Computed values

1. Hf₂RuN₃ (P3̄m1): PBE calculated energy gap 0.00 eV
2. K2NiF4-type Rb₂MnF₄, +1.5% (001) biaxial strain: PBEsol out-of-plane strain ε⊥ for the (001) orientation -1.119 %
3. rutile WO₂, biaxially strained by +1.6% in the (001) plane, cell otherwise fixed: PBEsol calculated energy gap 0.00 eV
4. Co₂CuPtAl₄ (P1), uniaxially strained by +0.8% along [001]: r2SCAN density of states within about 0.2 eV of the Fermi energy 0.648 states/eV per atom, strain energy Es 0.499 meV atom⁻¹, uniaxial stress (tension positive) 1.587 GPa
5. Zr₄AlN₃ (P6₃/mmc): PW91 volume per atom 14.4 Å³/atom
6. AgIn (P3m1): PET-MAD-S 1.6 (machine-learned potential) volume per atom 21.2 Å³/atom
7. Pt₂CoNi (P2/m): PBEsol calculated energy gap 0.00 eV
8. Na3SI (R3m): r2SCAN+D3(BJ) enthalpy of formation -1.41 eV/atom
9. Y2O3 (P6/mmm), started as P321: LDA volume per atom 17.6 Å³/atom; vs experiment: Y2O3 (Ia-3): volume 14.87 Å³/atom (diffraction)
10. K₂PtF₆ (P3̄m1): PBEsol volume per atom 14.8 Å³/atom; vs experiment: volume 14.81 Å³/atom (diffraction)
11. Ba₂SrTi₃O₉ (Amm2): rigid-ion Morse (force field) (remark: doubtful) bulk modulus K 164 GPa
12. cubic GeTiO₃: PBEsol bulk modulus K 198 GPa
13. AuCu3-type MgPd₃: MACE-MPA-0 (machine-learned potential) bulk modulus K 107 GPa
14. ordered Hf₀.₅Zr₀.₅O₂ (Pmmn), +1.6% (001) biaxial strain: PET-OMat-S (machine-learned potential) volume per atom 11.7 Å³/atom
15. Ti₃Ru₂Al₃ (Pmm2), uniaxially strained by -0.8% along [100]: r2SCAN net magnetic moment μ 0.20 μB per atom
16. MgZnSi2N4 (P21), +1.6% uniaxial strain along [100], other dimensions held: PBEsol (remark: doubtful) harmonic mean of the directional hole effective masses 1.264 m0
17. ordered AlTe₀.₅Se₀.₅ (P6̄m2): rev-vdW-DF2 average electron effective mass 0.56 m0
18. Pt₂Zn₃ (P6₃/mmc): PET-OMat-S (machine-learned potential) lowest q = 0 optical phonon frequency ν_opt (minus sign if imaginary) 42.39 cm-1
19. ordered Sn₀.₁₂₅Ge₀.₁₂₅Si₀.₇₅O₂ (C2), -1% (010) biaxial strain: PBEsol lattice parameter a 15.71 angstrom, b-axis length 7.144 angstrom, unit-cell edge length c 7.086 angstrom, density 2.875 g/cm^3, average nearest-neighbor distance 1.652 angstrom, minimum first-shell coordination distance d_min of O 1.629 angstrom
20. Si₂CO₆ (C222): PBE (remark: without LO-TO splitting) highest optical phonon frequency at Γ 1234 cm-1
21. ordered AgIn₀.₅Ga₀.₅Te₂ (Fmm2): PBEsol calculated energy gap 0.00 eV; vs experiment: AgIn0.5Ga0.5Te2 (alloy, I-42d): band gap 1.12 eV (film, 295 K, optical absorption edge)
22. eta-Cu2In (P63/mmc): SevenNet-l3i5 (machine-learned potential) volume per atom 15.4 Å³/atom
23. spinel CuV₂S₄, biaxially strained by -3% in the (110) plane, cell otherwise fixed: PBEsol (remark: doubtful) spin polarization around the Fermi energy 6.76 %, maximum local spin moment 0.878 μB, strain energy Es 2.767 meV atom⁻¹, mean in-plane stress (negative in compression) -6.257 GPa
24. MoSSe (Cm), at 0.5 GPa: PBE+D3(BJ) volume per atom 18.3 Å³/atom
25. NaPb₂S₆I (Fm3̄m): PBE density of states within about 0.2 eV of the Fermi energy 0.865 states/eV per atom
26. ordered BaZr₀.₅Ti₀.₅O₃ (Pmm2), [001]–[100] shear strain: +2.25%: rigid-ion Morse (force field) (remark: doubtful) strain energy Es 2.148 meV atom⁻¹, shearing stress (τ) 2.208 GPa
27. hexagonal diamond Sn: MACE-MPA-0 (machine-learned potential) single-crystal elastic constant C44 16.65 GPa, Poisson's ratio (Hill) 0.320, empirically predicted hardness HV 2.411 GPa, longitudinal sound velocity vl (polycrystalline) 3.296 km/s, shear sound speed (polycrystalline) 1.697 km/s, elastic Debye temperature θD 172.1 K; vs experiment: Sn (I41/amd): Poisson's ratio 0.33 (293 K, annealed), Vickers hardness 5 kgf/mm², transverse speed of sound 1.67 km/s (293 K, isotropic solid); Sn (phase not stated): longitudinal speed of sound 3.32 km/s (bulk (plate) velocity); Sn (white): Debye temperature 200 K (low temperature limit)
28. ordered NiGe₀.₅Si₀.₅ (Pmm2): PBE density of states within about 0.2 eV of the Fermi energy 0.323 states/eV per atom, avg. Fermi velocity vF 5.754 10⁵ m/s
29. ordered Hg₀.₅Zn₀.₅Te (R3m), -1.2% (0001) biaxial strain: Stillinger-Weber (force field) lowest q = 0 optical phonon frequency ν_opt (minus sign if imaginary) 45.97 cm-1
30. Mg₄ZrN₄ (P4̄3m), biaxially strained by +1.5% in the (001) plane, cell otherwise fixed: PBE average nearest-neighbor distance 2.141 angstrom, minimum first-shell coordination distance d_min of N 2.125 angstrom, maximum first-shell N–neighbour separation r_max 2.197 angstrom
31. Ti2InC (P63/mmc), +1.5% biaxial strain in the (11-20) plane: PBE density of states within about 0.2 eV of the Fermi energy 0.314 states/eV per atom
32. Al2PAs (R3m), +3% biaxial strain in the (0001) plane, other dimensions held: HSE06@PBE calculated direct band gap 2.511 eV